DFT results

Calculations on Sr6S5 [C2/m] with r²SCAN (remark: without LO-TO splitting) yield a top zone-centre optical mode of 233 cm^-1.

With GGA-PBEsol, we obtain for Hf3TiTa4Ge4 [I4mm] a heat of formation of -0.57 eV/atom.

Calculations on Pb3SrTa2O9 [P63/m] with M05 yield a calculated electronic band gap of 4.42 eV.

Calculations on GdSbO4 [P2/c] with GGA-PBEsol yield an electron effective mass m* of 0.40 m0.

With optPBE-vdW, we obtain for Ba2O [P4/nmm] an average volume per atom of 40.8 Å^3/atom.

With GGA-PBEsol, we obtain for MgCd3Te4 [P3m1] (ε_[1-100] = +2%, uniaxial) an energy relative to the unstrained structure of 1.577 meV atom⁻¹ and a uniaxial stress (tension positive) of 0.756 GPa.

Calculations on Rh2Sn3Ge [Fmm2] with TPSS yield an electronic density of states near the Fermi level (within about 0.2 eV) of 0.409 states/eV per atom.

Calculations on InAlB2P4 [Pmm2] with PET-OMat-S (machine-learned potential) yield a softest optical mode frequency at q = 0 (negative if unstable) of 87.31 cm^-1, an average lattice thermal conductivity at 300 K of 25.26 W/m-K and an isotopically pure lattice thermal conductivity κ_pure at 300 K, averaged over x, y and z of 25.61 W/m-K.

Calculations on BaSrLa2F10 [C2] with BEEF-vdW (remark: doubtful: the cell and its end members may not have kept one structure) yield a ΔE_mix vs. C2/c BaLaF5 and C2/c SrLaF5 of 2.174 meV atom⁻¹.

With HSE, we obtain for Zn2SnO4 [Cmmm] a calculated lowest direct bandgap of 2.591 eV.

With DFT-LDA, we obtain for Cs2K2AgAuSb2 [P-1] (remark: doubtful: it includes the strain energy of another functional's geometry) a heat of formation of -0.45 eV/atom.

Calculations on CuAuHgSiSe4 [I-4] with r²SCAN yield an average volume per atom of 23.9 Å^3/atom.

Calculations on CsRbLa2O4 [P-6m2] with MS-PBEl (remark: doubtful) yield a hole effective mass (harmonic mean over directions) of 1.732 m0.

With GLLB-SC, we obtain for Ba2GeO4 [I4/mmm] a calculated lowest direct bandgap of 5.057 eV.

With GGA-PBEsol, we obtain for RbKAuSb [P21/m] a Debye temperature ΘD from the average sound velocity of 127.2 K.

Calculations on Sn3PbTe4 [Pm-3m] with optB88-vdW yield an average volume per atom of 34.9 Å^3/atom.

With r2SCANh, we obtain for GaPSSe3 [P1] a calculated lowest direct bandgap of 2.944 eV.

Calculations on Ba2H3Br [P-3m1] (with the lattice vectors of Ba2H3I) with HSE yield a calculated electronic band gap of 3.09 eV.

With MACE-MPA-0 (machine-learned potential), we obtain for NbB3 [R-3m] (with the lattice vectors of MoB3) (remark: without LO-TO splitting) a top zone-centre optical mode of 848 cm^-1.

Experiment gives Li2ZnGeSe4 (Pc) a volume of 23.15 Å³/atom (296 K, diffraction). Calculations on Li2ZnGeSe4 [I-42m] with r²SCAN yield an average volume per atom of 23.0 Å^3/atom.

With r²SCAN, we obtain for ScZr2Al [P4/mmm] a softest optical mode frequency at q = 0 (negative if unstable) of 163.6 cm^-1, a phonon-limited in-plane resistivity ρab at 300 K of 61.70 μΩ cm, a c-axis resistivity due to electron-phonon scattering at 300 K of 46.60 μΩ cm, a total EPC strength λ of 0.715 and an electron MFP at 300 K of 3.188 nm.

Experiment gives Cs2O (R-3m) a density of 4.65 g/cm³. Calculations on Cs2O [Fm-3m] with r²SCAN yield a density of 4.997 g/cc, an average nearest-neighbor distance of 3.121 angstrom, a lattice parameter a of 7.208 angstrom and a ⟨dNN⟩ (Cs site, 4-fold coordination) of 3.121 angstrom.

Calculations on Sr2Zn2GeSn [P-6m2] with r²SCAN yield a heat of formation of -0.61 eV/atom.

Calculations on InAu2Sb [Pm] (ε_[010] = -0.75%, uniaxial) with GGA-PBEsol (remark: without LO-TO splitting) yield a top zone-centre optical mode of 142 cm^-1.